Calculated properties

Calculations on InAl2As3 (I-4m2) with AM05 yield a volume of 24.7 Å³/atom.
Experiment gives ZnS (P63mc) a volume of 19.81 Å³/atom (diffraction). With PET-OMat-S+D3(BJ) (machine-learned potential), we obtain for 2H-zinc sulfide a volume of 19.5 Å³/atom.
With DFT-PBEsol, we obtain for Mg2SnSiO6 (R3) a volume of 10.0 Å³/atom.
Calculations on Mg<sub>3</sub>CdO<sub>4</sub> (C2/m, #12) with MACE-MPA-0 (machine-learned potential) yield a volume of 10.6 Å³/atom.
Calculations on Fe2CoPd (P4/mmm) with DFT-PBE yield a volume of 12.7 Å³/atom.
With rVV10, we obtain for Sn<sub>2</sub>W<sub>2</sub>S<sub>4</sub>TeSe<sub>3</sub> (P3m1, #156) a volume of 23.0 Å³/atom.
Measurements on HgTe (F-43m) find a volume of 33.50 Å³/atom (diffraction). Calculations on HgTe (F-43m) with DFT-r2SCAN yield a volume of 35.6 Å³/atom.
With DFT-r2SCAN, we obtain for Ca4SiGe7 (R3m) a volume of 23.7 Å³/atom.
With DFT-PBE, we obtain for HfRhGe (P-62m, #189) a volume of 16.6 Å³/atom.
Calculations on Zn2SSe (Cm) with PET-OMAD-S (machine-learned potential) yield a volume of 20.7 Å³/atom.
In experiments on LiTiS2 (P-3m1), the volume is 16.03 Å³/atom (diffraction). With PET-OMat-S (machine-learned potential), we obtain for O1-lithium titanium disulfide a volume of 15.9 Å³/atom.
Calculations on Ca<sub>2</sub>SiCO<sub>6</sub> (R32, #155) with PBEsol+D3 yield a volume of 12.7 Å³/atom.
Calculations on Ga<sub>2</sub>In<sub>2</sub>AsPSb<sub>2</sub> (Pm, #6) with PET-OMat-S+D3(BJ) (machine-learned potential) yield a volume of 27.9 Å³/atom.
With DFT-PBEsol, we obtain for GaAlInB5N8 (Pm) a volume of 8.2 Å³/atom.
With DFT-PBE, we obtain for Al4SbAs3 (P-43m) a volume of 25.1 Å³/atom.
Calculations on HfZr<sub>3</sub>Si<sub>3</sub>Ge (Pm, #6) with WC yield a volume of 17.6 Å³/atom.
Calculations on RuNi<sub>3</sub> (Pmmn, #59) with SevenNet-l3i5 (machine-learned potential) yield a volume of 11.5 Å³/atom.
Calculations on GaAlSb<sub>2</sub> (R3m, #160) with DFT-PBEsol yield a volume of 29.0 Å³/atom.
With DFT-PBEsol, we obtain for NiCuAl<sub>3</sub> (P3m1, #156) a volume of 14.0 Å³/atom.
Experiment gives Na3Sb (P63/mmc) a volume of 29.48 Å³/atom (diffraction). Calculations on hexagonal Na3Sb (P63/mmc) with DFT-r2SCAN yield a volume of 29.0 Å³/atom.
With PET-OMat-S (machine-learned potential), we obtain for FeNiB (Fmmm, #69) a volume of 8.8 Å³/atom.
Calculations on LiGaSSe (Pmn2<sub>1</sub>, #31) with PET-OMat-S (machine-learned potential) yield a volume of 22.3 Å³/atom.
Calculations on GaAlAsSb (Pmm2, #25) with DFT-PBEsol yield a volume of 25.8 Å³/atom.
With DFT-PBEsol, we obtain for CoNiB<sub>2</sub> (Pmn2<sub>1</sub>, #31) a volume of 7.7 Å³/atom.
When GaP (F-43m) is measured, the volume is 20.24 Å³/atom (diffraction). With MACE-MPA-0 (machine-learned potential), we obtain for wurtzite GaP (P63mc) a volume of 21.0 Å³/atom.
With PET-MAD-S 1.6+D3(BJ) (machine-learned potential), we obtain for MgHg2Te3 (I-4m2) a volume of 34.2 Å³/atom.
Calculations on MgCd2Se3 (P63mc) with DFT-PBE yield a volume of 28.9 Å³/atom.
With GFN1-xTB (tight binding), we obtain for GaAlAsP (Cm, #8) a volume of 22.2 Å³/atom.
With DFT-PBEsol, we obtain for L12 Fe<sub>3</sub>Ni a volume of 10.6 Å³/atom.
Experimentally, AgGaTe2 (I-42d) has a volume of 29.51 Å³/atom (diffraction). Calculations on chalcopyrite silver gallium telluride with PET-MAD-S 1.6+D3(BJ) (machine-learned potential) yield a volume of 30.2 Å³/atom.
Experiment gives CdSe2O5 (C2/c) a volume of 14.89 Å³/atom (298 K, diffraction). Calculations on CdSe<sub>2</sub>O<sub>5</sub> (C2/c, #15) with PET-MAD-S 1.6 (machine-learned potential) yield a volume of 15.2 Å³/atom.
With GFN1-xTB (tight binding), we obtain for HfGeSi4N8 (Pm) a volume of 12.3 Å³/atom.